AlB2-type manganese diboride was studied in optB86b-vdW, where its longitudinal sound speed equals 9.10 km s⁻¹, its transverse sound velocity vt equals 5.48 km s⁻¹ and its Debye temperature TD equals 907 K. In experiments on it, the Debye temperature is 630 K (calorimetric, low temperature, acoustic modes only convention, low-temperature heat capacity).
CeSn3 [Pm-3m] was studied in BLYP, where its bulk modulus equals 45 GPa. Experiment gives CeSn3 (Pm-3m) a bulk modulus of 54.3 GPa (Cu3Au type).
InNbO4 (indium niobate) [P2/c] was studied in BEEF-vdW, where its shear modulus of a randomly oriented polycrystal equals 57.8 GPa, its isotropic modulus of elasticity E equals 154 GPa, its orientation-averaged Poisson's ratio equals 0.334, its single-crystal elastic constant C11 equals 233 GPa, its single-crystal elastic constant C12 equals 123 GPa and its single-crystal elastic constant C13 equals 129 GPa.
dwornikite (NiSO4·H2O) was studied in r2SCAN+D3 (remark: in its own antiferromagnetic order), where its magnetic moment per atom equals 0.0 Bohr magnetons per atom.
LuNiC2 [Amm2] was studied in HSE06, where its Debye temperature TD equals 509 K. Experimentally, LuNiC2 (monoclinic CDW superstructure, Cm) has a Debye temperature of 500 K (single crystal, calorimetric, low temperature specific heat).
filled skutterudite LaFe4Sb12 was studied in PBE0, where its volume equals 23 Å^3/atom.
Ba3Tb2P4S16 [Pbcn] was studied in AM05, where its volume equals 25 Å^3/atom. Experiment gives it a volume of 24.74 Å³/atom (293 K, diffraction).
SiS2-type beryllium chloride was studied in PBE, where its calculated lowest direct bandgap equals 6.32 eV.
wolframite-type nickel(II) tungstate was studied in PBE0, where its calculated lowest direct bandgap equals 4.96 eV. When NiWO4 (P2/c) is measured, the smallest direct gap is 3.0 eV (nanostructure, UV-Vis-NIR absorbance).
europium iron garnet (Eu3Fe5O12) was studied in r2SCAN+rVV10, where its local spin moment on Eu equals 6.01 μB and its local spin moment on Fe equals 3.78 μB.
Sb2O5 (antimony(V) oxide) [C2/c] was studied in B3LYP, where its calculated energy band gap equals 2.4 eV. In the lab, Sb2O5 (phase not stated) shows a band gap of 3.0 eV (anodic passive film on the metal).
TiOCl [Pmmn] was studied in rVV10, where its bulk modulus equals 46 GPa. In the lab, TiOCl (Pmmn) shows a bulk modulus of 31 GPa (orthorhombic layered oxyhalide, ambient-pressure phase, 300 K, synchrotron x-ray powder diffraction).
Within r2SCANh, Pb3Bi(PO4)3 [Cc] is found to have a calculated energy band gap of 5.1 eV.
galena (lead(II) sulfide) was studied in revPBE+D3, where its longitudinal sound speed equals 3.61 km s⁻¹, its transverse sound velocity vt equals 2.04 km s⁻¹ and its Debye temperature TD equals 218 K. Experiment gives PbS (Fm-3m) a longitudinal speed of sound of 3.77 km/s (galena), a transverse speed of sound of 1910 m/s (NaCl type) and a Debye temperature of 227 K (cubic, single crystal).
CaNb2O6 (calcium metaniobate) [Pbcn] was studied in r2SCAN, where its heat of formation equals -3.1 eV/atom. In experiments on it, the formation enthalpy is -2675.2 kJ/mol (298 K).
chalcopyrite CuGaSe2 [I-42d] was studied in revPBE+D3, where its unit-cell edge length a equals 5.570 Å and its cell length c equals 11.036 Å. When it is measured, a = 5.618, c = 11.01 Å (chalcopyrite, 298 K).